DFT results

Within DFT-PBE, Y5Ru2 (space group C2/c) is found to have a heat of formation of -0.33 eV per atom. In the lab, it shows a formation enthalpy of -191 kJ/mol (give or take 0.032, by direct-synthesis calorimetry).